First-principles data

Task: estimate the HSE06 hybrid DFT result for Bi2YO4Cl (P4/mmm).
Answer: calculated energy band gap 2.4 eV
In the lab, it shows a band gap of 2.5 eV (powder, diffuse reflectance).

Q: What does GW (G0W0 from PBEsol) give for ordered Si0.5Ge0.5 (C2/c) (at 2 gigapascals)?
A: The calculated energy band gap is 0.9 eV.
Experiment gives Si0.5Ge0.5 (alloy, amorphous) an optical gap of 1.45 eV (film, hydrogenated a-Si,Ge:H, about 50 at.% Ge, glow discharge, Tauc plot).

Task: estimate the HSE06 hybrid DFT result for WZ InAs.
Answer: calculated energy band gap 0.5 eV
When InAs (wurtzite, P63mc) is measured, the band gap is 0.44 eV (nanostructure, 300 K, polarized photocurrent spectroscopy).

Q: What does AM05 give for Ge3ZrSn2O9 (P-3m1)?
A: The calculated energy band gap is 2.0 eV.

Task: estimate the GW (G0W0 from PBEsol) result for rhombohedral CsGeBr3 (R3m) (+2.25% shear strain between [0001] and [11-20]).
Answer: calculated energy band gap 1.1 eV

Q: What does HSE06@PBE give for LaLuO3 (P3m1) (+1.5% biaxial strain in the (0001) plane, other dimensions held)?
A: The calculated energy band gap is 6.0 eV.
Experimentally, unstrained LaLuO3 (perovskite, Pnma) has an optical gap of 5.6 eV.

Task: estimate the GGA-PBE result for HfZr2V2N5 (R-3m) (+1.5% biaxial strain in the (11-20) plane).
Answer: calculated energy band gap 0.0 eV

Q: What does r2SCAN meta-GGA give for HfZr2Ti3N6 (Cm) (+1.5% biaxial strain in the (001) plane)?
A: The calculated energy band gap is 0.0 eV.

Q: What does GGA-PBEsol give for SnCdCu2O4 (P-3m1) (+3.6% (0001) biaxial strain)?
A: The calculated energy band gap is 0.0 eV.

Task: estimate the PBE0 result for TaNbP2 (C2).
Answer: calculated energy band gap 0.0 eV

Q: What does HSE06@PBE give for Sr2HfGeO6 (Fm-3m) (on the lattice of Sr2HfSnO6)?
A: The calculated energy band gap is 5.0 eV.

Q: What does GGA-PBE give for CuBa (P6_3/mmc) (+2.4% (11-20) biaxial strain)?
A: The calculated energy band gap is 0.0 eV.

Task: estimate the HSE06 hybrid DFT result for PbCdS2 (R-3m).
Answer: calculated energy band gap 1.6 eV

Task: estimate the r2SCAN+rVV10 result for Mg2HgZnS4 (Cm).
Answer: calculated energy band gap 1.6 eV

Task: estimate the GGA-PBEsol result for B1 YSb (at 6 gigapascals).
Answer: calculated energy band gap 0.0 eV

Q: What does r2SCAN meta-GGA give for IrPdNiSi6 (Imm2)?
A: The calculated energy band gap is 0.0 eV.